Calculations on vanadium replacing tin in fluorite-type Sn<sub>2</sub>Pt (substitution level 1/16) with BEEF-vdW yield a density of states N(E) averaged over approximately E<sub>F</sub> ± 0.4 eV of 0.470 states/eV per atom, a spin polarization around the Fermi energy of 16.41 %, a cell spin magnetic moment of 2.168 Bohr magnetons and a maximum spin magnetic moment on a single atom of 2.237 Bohr magnetons.
With BEEF-vdW, we obtain for MnHgF<sub>6</sub> (C2/m) a net spin moment of 0.38 Bohr magnetons per atom.
Calculations on a sheet of VSnS4 (Pmn21) (2 layers) with BEEF-vdW (remark: doubtful: the cells may differ in a second way, such as a distortion that only some of them made, so their differences needn't come from the stated change) yield a calculated bandgap of 0.00 eV.
With r²SCAN, we obtain for the Pd<sub>3</sub>Ti<sub>5</sub>(110) surface (P4/mmm) (4.1-Å-thick slab) a mean nearest-neighbor separation of 2.610 Å, a z<sub>max</sub> − z<sub>min</sub> of the slab's atomic positions of 2.360 Å and a shortest interatomic distance d<sub>min</sub> of 2.587 Å.
With HSE06, we obtain for Zn<sub>2</sub>Ag<sub>2</sub>TeO<sub>6</sub> (C2/m) a volume of 14.2 Å³/atom.
Calculations on GaPd<sub>5</sub>P (P4/mmm) with PBEsol yield a density of states N(E) averaged over approximately E<sub>F</sub> ± 0.4 eV of 0.177 states/eV per atom.
With PBEsol, we obtain for Br substituting for S (site 2 of 3) in MgHf4S8 (C2/m) (1 in 16) a density of states N(E) averaged over approximately E<sub>F</sub> ± 0.4 eV of 0.337 states/eV per atom.
With LAK, we obtain for PbSnPd<sub>4</sub>Sc<sub>4</sub> (P4/m) (remark: doubtful: it includes the strain energy of another functional's geometry) an E<sub>form</sub> of -0.70 eV atom⁻¹.
Experiment gives undoped CdHg4Te5 (alloy, F-43m) a band gap of 0.15 eV (295 K, standard empirical value). Calculations on a neutral Cd-on-Te antisite (next to 4 Hg) in CdHg4Te5 (I-4) (30-atom cell) with MVS yield a calculated largest energy gap near the Fermi level of 1.188 eV and a calculated HOMO-LUMO energy gap ΔE<sub>HL</sub> of 0.000 eV.
With HSE06, we obtain for Cs2Rb2Na8As3P (Fmm2) a calculated bandgap of 0.66 eV.
With N12, we obtain for the neutral V<sub>Pt</sub> defect in PtCoWTi (Pmmm) (32 atoms per supercell) a density of states N(E) averaged over approximately E<sub>F</sub> ± 0.4 eV of 1.016 states/eV per atom.
Calculations on AuMoTi<sub>2</sub> (P4/mmm) with MACE-MPA-0 (machine-learned potential) yield a volume of 16.4 Å³/atom.
With PBEsol, we obtain for the (001) surface of Sm2S3 (Pnma) (7.5 Å film) an E<sub>surf</sub> of 0.58 J m⁻².
With HSE06, we obtain for the Pt<sub>Ir</sub> defect in IrFe<sub>4</sub>Cr (F-43m) (substitution level 1/4) a substitution energy E<sub>sub</sub> of -0.87 eV.
When Mg0.5Zn0.5O (alloy) is measured, the band gap is 4.5 eV (film, metastable solid solution). Calculations on the N<sub>O</sub> defect (site 3 of 4) in ZnMgO<sub>2</sub> (Cmmm) (substitution level 1/12) with DSH (remark: doubtful: a hybrid seldom loses a moment, so this one has probably kept a false state from its start) yield a calculated largest energy gap near the Fermi level of 3.474 eV, a calculated HOMO-LUMO energy gap ΔE<sub>HL</sub> of 0.000 eV, a cell spin magnetic moment of 0.000 Bohr magnetons and a maximum spin magnetic moment on a single atom of 0.000 Bohr magnetons.
Calculations on the AuScBaSe<sub>3</sub>(010) surface (P2<sub>1</sub>/m) (6.1-Å-thick slab) with r2SCAN+SOC (remark: doubtful: it includes the strain energy of another functional's geometry) yield an E<sub>surf</sub> of 0.60 J m⁻².
With HISS+SOC, we obtain for the InIrO<sub>4</sub>(001) surface (P2/c) (7.9-Å-thick slab) (remark: doubtful) a calculated bandgap of 1.61 eV.
Calculations on the Sn<sub>Sc</sub> defect in ScSCl (Pmmn) (substitution level 1/8) with r²SCAN (remark: doubtful: it includes the strain energy of another functional's geometry) yield a substitution energy E<sub>sub</sub> of 5.22 eV.
Calculations on the Cu<sub>4</sub>ScLa(10-10) surface (P6/mmm) (3.7-Å-thick slab) with PET-OMAD-S (machine-learned potential) yield an E<sub>surf</sub> of 1.55 J m⁻².
With CAM-B3LYP, we obtain for H<sub>2</sub>MnAsO<sub>5</sub> (C2/c) (remark: not the ground state) a calculated largest energy gap near the Fermi level of 6.570 eV, a calculated HOMO-LUMO energy gap ΔE<sub>HL</sub> of 6.570 eV and a maximum spin magnetic moment on a single atom of 3.458 Bohr magnetons.
Calculations on the neutral V<sub>Cu</sub> defect in CuY<sub>2</sub>Mg<sub>3</sub> (R-3m) (24 atoms per supercell) with r²SCAN yield a density of states N(E) averaged over approximately E<sub>F</sub> ± 0.4 eV of 0.845 states/eV per atom.
Calculations on a two-dimensional (2D) nanosheet of MnCa<sub>2</sub>Br<sub>6</sub> (C2/m) (N = 2 layers) with r2SCAN+rVV10 yield a net spin moment of 0.56 Bohr magnetons per atom.
Calculations on Cu<sub>2</sub>Pt (P-3m1) with r2SCAN+SOC (remark: doubtful: it includes the strain energy of another functional's geometry) yield an E<sub>form</sub> of -0.09 eV atom⁻¹.
Calculations on the InBa<sub>2</sub>O<sub>3</sub>Br(100) surface (P4/nmm) (4.2-Å-thick slab) with PBEsol yield an ionization energy of 4.98 eV.